Computed values

According to r2SCAN meta-GGA, LiHfIrSn in F-43m has a calculated direct band gap of 2.522 eV.
At the PET-OMat-S (machine-learned potential) level, intermetallic Rh6CuNiAl4 in I4/mmm, No. 139 (-2.25% (100) biaxial strain, out-of-plane dimension fixed) shows a total energy per atom referenced to zero strain of 20.82 meV atom⁻¹ and an average in-plane stress (tensile positive) of -11.83 GPa.
According to HSE06 hybrid DFT, BaPbMo2O6 (barium lead molybdenum oxide) in Fm-3m, No. 225 (remark: doubtful: the cell and its end members may not have kept one structure) has a BaMoO3–PbMoO3 mixing energy (Pm-3m endmembers as reference) of 0.337 meV atom⁻¹.
At the rVV10 level, α-lead(II) oxide (+1.5% equibiaxial strain in (110)) (remark: without LO-TO splitting) shows a highest phonon wavenumber at q = 0 (without LO–TO splitting) of 388 cm^-1.
At the DFT (PBEsol) level, LaYSnSe in R3m shows a Debye temperature derived from elastic moduli of 214.9 K.
According to DFT (PBEsol), intermetallic PdIn in P6/mmm, No. 191 has a density of states N(E) averaged over approximately E_F ± 0.2 eV of 0.412 states/eV per atom, a directionally averaged bare plasma frequency of 5.574 eV, an ab-plane unscreened plasma frequency of 3.420 eV, a Drude plasma frequency for light polarized along c of 8.355 eV, a directionally averaged resistivity–mean free path product of 13.95 10⁻¹⁶ Ω m² and an in-plane ρλ product of 29.64 10⁻¹⁶ Ω m².
According to DFT (PBEsol), BeHgZnTe3 in Imm2 has a direction-averaged hole mass m_h (harmonic mean) of 0.163 mₑ, a G_VRH of 22.81 GPa, an isotropic Young's modulus in the Voigt–Reuss–Hill (VRH) scheme of 59.45 GPa, a Poisson's ratio (Voigt–Reuss–Hill average) of 0.303 and a longitudinal wave velocity of the polycrystalline aggregate of 3.514 km/s.
At the r2SCAN meta-GGA level, AgGa4AlSe8 (silver gallium aluminum selenide) in P-42m, No. 111 shows a volume per atom of 25.0 Å3/atom.
At the HSE06 hybrid DFT level, intermetallic BaMn2Sn2 in I4/mmm, No. 139 (strained +2.25% in shear between [100] and [001]) (remark: without LO-TO splitting) shows a highest phonon wavenumber at q = 0 (without LO–TO splitting) of 187 cm^-1.
At the r2SCAN meta-GGA level, RuNi2Cu in P-6m2 shows a density of states N(E) averaged over approximately E_F ± 0.2 eV of 1.005 states/eV per atom, a ⟨v_F⟩ of 3.421 10⁵ m/s, a directionally averaged bare plasma frequency of 6.131 eV, an ab-plane unscreened plasma frequency of 6.229 eV, a Drude plasma frequency for light polarized along c of 5.930 eV and a directionally averaged resistivity–mean free path product of 6.474 10⁻¹⁶ Ω m².
According to GW (G₀W₀@PBE), tungsten trioxide in P4/nmm, No. 129 (strained +1.5% in shear between [001] and [110]) has a calculated band gap of 1.58 eV. Measurements on WO3 (P21/c) find a band gap of 2.7 eV (n-type).
According to DFT-LDA, intermetallic MoMnFeAl in P4mm, No. 99 has a volume per atom of 12.0 Å3/atom.
At the DFT-LDA level, S2Se4Sn2Te in C2, No. 5 (remark: doubtful: it includes the strain energy of another functional's geometry) shows a formation energy of -0.26 eV per atom.
According to r2SCAN meta-GGA, L12 Ir3Nb (+3% [110] uniaxial strain, lateral dimensions fixed) (remark: without LO-TO splitting) has a highest phonon wavenumber at q = 0 (without LO–TO splitting) of 170 cm^-1.
According to GAM, intermetallic SrAuZnGa2 in I-4m2, No. 119 has a formation energy of -0.20 eV per atom.
At the DFT (PBEsol) level, Sr2NiGe (strontium nickel germanide) in R3m, No. 160 shows a bulk resistivity at room temperature of 52.7 micro-ohm cm.
At the r2SCAN meta-GGA level, As2Mg4PRb in P4/mmm, No. 123 shows a direction-averaged hole mass m_h (harmonic mean) of 0.743 mₑ.
According to BLYP, Sc5GaN6 (scandium gallium nitride) in P2/m, No. 10 (remark: doubtful: it includes the strain energy of another functional's geometry) has a formation energy of -1.54 eV per atom.
According to r2SCAN meta-GGA, Ga2S2Se2Sr in Cccm, No. 66 has a static dielectric constant of 9.4.
At the HSE06 hybrid DFT level, intermetallic LaZrPd2 in P4/mmm, No. 123 shows a calculated band gap of 0.00 eV.
At the DFT (PBEsol) level, CuScS2 (copper scandium sulfide) in I-42d, No. 122 (strained +2.25% in shear between [001] and [110]) shows a lowest zone-centre optic mode frequency (negative when imaginary) of 57.21 cm^-1, an average ε_∞ of 8.689 and an orientationally averaged refractive index in the long-wavelength limit of 2.948.
At the r²SCAN+D3(BJ)-ATM level, spinel germanium nitride shows a lowest zone-centre optic mode frequency (negative when imaginary) of 156.3 cm^-1, an average ε_∞ of 6.266, an orientationally averaged refractive index in the long-wavelength limit of 2.503 and an extraordinary minus ordinary refractive index of 0.000. Experiment gives it a refractive index of 2.4 (Brillouin scattering combined with laser ultrasonics).
At the r²SCAN+D4 level, ordered Cd0.4Hg0.4Zn0.2S in R3m, No. 160 shows a lowest zone-centre optic mode frequency (negative when imaginary) of 17.69 cm^-1.
At the DFT (PBEsol) level, Cd6S2Se3Te in Cm, No. 8 shows a formation energy of -0.54 eV per atom.